Calculated properties

RbKSnCl6 (space group I-4) | HLE16 | me* 0.94 mₑ
FeCuCa₂O₃Se (space group P4/nmm, No. 129) | PBEsol+DMFT | maximum long-time d-shell magnetic moment in the paramagnetic phase 4.597 μB | maximum short-time (τ = 0) d-shell moment 4.635 μB
Co4Si (space group I4/m), no spin | HSE06 (remark: doubtful: it includes the strain energy of another functional's geometry) | energy difference ΔE relative to the calculation started from ferromagnetic (FM) order 875.2 meV per Co atom
VHf₂S₆ (space group R3̄, No. 148), pressure: 2 GPa | AM05+SOC | net magnetic moment μ 0.11 μ_B/atom
PtNiW₂ (space group Pmmm, No. 47) | WC | density of states within about 0.2 eV of the Fermi energy 0.727 states/eV per atom | Fermi velocity averaged over the Fermi surface 3.726 10⁵ m/s
InCuSeS (space group C2, No. 5), ordered, space group P1, 50% unlike pairs | r2SCAN+SOC (remark: doubtful: it includes the strain energy of another functional's geometry) | ΔHf -0.54 eV atom⁻¹
ilmenite-type NbLiO₃, uniaxial strain ε = +2.25% along [11̄00] | PBEsol | E(ε) − E(0) 2.508 meV per atom | axial stress under uniaxial loading (tensile positive) 3.294 GPa
Pb₂PdLa (space group Cmcm, No. 63) | BEEF-vdW (remark: doubtful: it includes the strain energy of another functional's geometry) | ΔHf -0.43 eV atom⁻¹
W₂ZrNbC₄ (space group P2/m, No. 10) | HSE06 | ΔHf -0.35 eV atom⁻¹
Al₃Ir₂Nb (space group P4/mmm, No. 123) | PBEsol | density of states within about 0.2 eV of the Fermi energy 0.234 states/eV per atom | Voigt–Reuss–Hill shear modulus 111.5 GPa | aggregate Young's modulus Y (VRH) 283.0 GPa | C11 381.5 GPa | C12 116.0 GPa | C13 146.1 GPa
Ta₂CaBaO₆ (space group P4/mmm, No. 123) | r2SCAN+rVV10 | calculated bandgap energy 0.00 eV
Al₄W₂NbTa₂ (space group C2/m, No. 12) | PET-OMAD-S (machine-learned potential) | Voigt–Reuss–Hill shear modulus 70.81 GPa | aggregate Young's modulus Y (VRH) 185.9 GPa | ν (Hill average) 0.313 | polycrystalline P-wave velocity 4.938 km s⁻¹ | transverse elastic wave velocity in the polycrystal 2.576 km s⁻¹ | Debye temperature from elastic constants 339.9 K
ScNaCs₂Cl₆ double perovskite (space group Fm3̄m, No. 225), -1% (001) biaxial strain | mBEEF | E(ε) − E(0) 1.328 meV per atom | mean biaxial stress (tension positive) -0.513 GPa
HT-TiPtGe (space group Pnma), -2.25% biaxial strain in the (001) plane | r²SCAN | cell length a 6.264 Å | b-axis lattice constant 3.794 Å | unit cell dimension c 7.670 Å | ρ 11.50 g cm⁻³ | mean nearest-neighbour distance 2.507 Å | smallest first-neighbour distance of platinum 2.449 Å; vs expt.: TiPtGe (Pnma): a = 6.381 Å (powder XRD, on the paper's own axes)
Co₅InS₈ (space group C2/m, No. 12) | vdW-DF2 | density of states within about 0.4 eV of the Fermi energy 0.462 states/eV per atom
AlB₅N₆ (space group P3m1, No. 156), -1.2% (101̄0) biaxial strain | GW (G0W0 from PBE) | calculated minimum direct energy gap 6.557 eV
Ge7Si2C (space group R3m), at 3 GPa | r²SCAN | density of states within about 0.2 eV of the Fermi energy 0.065 states/eV per atom
PbRu₂Y₃ (space group P4/mmm, No. 123) | r²SCAN | ΔHf -0.46 eV atom⁻¹
Hf₂TiWAlN₅ (space group Imm2, No. 44), uniaxial strain ε = -2% along [010] | r²SCAN | distance from hafnium to the furthest atom in its first coordination sphere 2.309 Å | mean lateral strain ε_lat 0.437 %
KYIn2Cl6 (space group R3), R3 order with 40% unlike pairs | optB86b-vdW (remark: doubtful: it includes the strain energy of another functional's geometry) | energy per atom referenced to the R3-ordered phase with 100% unlike pairs 6.075 meV per atom
CsRbMnCl4Br2 (space group I-4m2) | PET-OMat-S (machine-learned potential) (remark: without LO-TO splitting) | highest phonon wavenumber at q = 0 (without LO–TO splitting) 324 cm⁻¹
Co10NiPtAl4 (space group Imm2), -4.5% uniaxial strain along [100] | r²SCAN (remark: doubtful: the cells may be in different spin or electronic states, so their differences needn't come from the stated change) | net magnetic moment μ 0.92 μ_B/atom
MoVTaZrS₈ (space group Pmm2, No. 25) | rVV10 | ΔHf -1.11 eV atom⁻¹
Ga₂Ti₅ZrO₂ (space group Amm2, No. 38) | HSE12s | density of states within about 0.2 eV of the Fermi energy 0.438 states/eV per atom
NiTa₂Si₂ (space group P4/mbm, No. 127) | revTPSS | calculated bandgap energy 0.00 eV
MgGeO₃ (space group R32, No. 155) | rigid-ion Morse (force field) | cell volume per atom 9.8 Å³/atom; vs expt.: MgGeO3 (C2/c): volume 10.88 Å³/atom (293 K, diffraction)
Sn₂AuCu₉ (space group P4/mmm, No. 123) | PBEsol | ΔHf 0.00 eV atom⁻¹
Mg2Cu3Si (space group R-3m) | PET-OMat-S (machine-learned potential) | bulk modulus K 94 GPa
Mn4N (space group Pm-3m), +0.8% uniaxial strain along [111] | MACE-MPA-0 (machine-learned potential) | cell volume per atom 10.5 Å³/atom; vs expt.: unstrained Mn4N (Pm-3m): volume 11.57 Å³/atom (diffraction)
NaTiSe4 (space group P21/c), +2% biaxial strain in the (010) plane | PBEsol | cell volume per atom 24.1 Å³/atom; vs expt.: unstrained NaTiSe4 (P21/c): volume 23.86 Å³/atom (diffraction)
Pt₃Sr₄P (space group Pmm2, No. 25) | PBEsol | cell volume per atom 26.0 Å³/atom
CuCo₂Ti₃ (space group P3̄m1, No. 164) | SCAN+rVV10 (remark: doubtful: it includes the strain energy of another functional's geometry) | ΔHf -0.39 eV atom⁻¹